DFT results

1. Ge5C (I-4m2), gallium at the carbon position, 1 in every 5 substituted: r²SCAN a 3.807 Å, c 16.19 Å, average distance from the impurity site to the 4 nearest atoms 2.519 Å, per-atom volume change ΔV/V0 3.593 %
2. Ga2AlPAs2 (Pm), neutral As-on-P antisite (next to 3 Al and 1 Ga), 24-atom cell: GGA-PBEsol average outward displacement of the defect's nearest neighbors 0.055 Å, maximum host-atom displacement 0.064 Å
3. Mo2SeS3 (Cm), sheet, 2 layers: HSE (remark: doubtful) ionization potential (IP) 5.69 eV
4. Hf2ZrS2Se4 (Cm): optB88-vdW calculated lowest direct band-gap energy E_dir 1.313 eV
5. MoNbSSe3 (P3m1), bromine at the selenium position (site 1 of 3), 1 in every 12 substituted: PBE+D3(BJ) average DOS within approximately ±0.4 eV of the Fermi level 0.386 states/eV per atom
6. baddeleyite-type TaNO(010) slab, 10.1 Å thick: GGA-PBE calculated lowest direct band-gap energy E_dir 0.654 eV; vs measured: bulk TaNO (P21/c): smallest direct gap 2.67 eV (powder, optical)
7. rock-salt HfN (Fm-3m), (001) surface, 15.9 Å film: r²SCAN WF 2.17 eV; vs measured: HfN (Fm-3m): work function 3.7 eV
8. MoWSi4(100) slab (C2/m), 15.6 Å thick: revPBE calculated bandgap energy 0.00 eV
9. AlCuAg (Imm2): r2SCAN+rVV10 average DOS within approximately ±0.2 eV of the Fermi level 0.209 states/eV per atom, Fermi velocity averaged over the Fermi surface 11.54 10⁵ m/s
10. Nb2TaTiC4 (P4mm): GGA-PBEsol cell volume per atom 10.7 Å³/atom
11. beta-Ge3N4 (P63/m), (0001) surface, 6.2 Å film: HSE06@PBE calculated bandgap energy 2.11 eV
12. GaLuO3 (R3c): GGA-PBE calculated bandgap energy 3.67 eV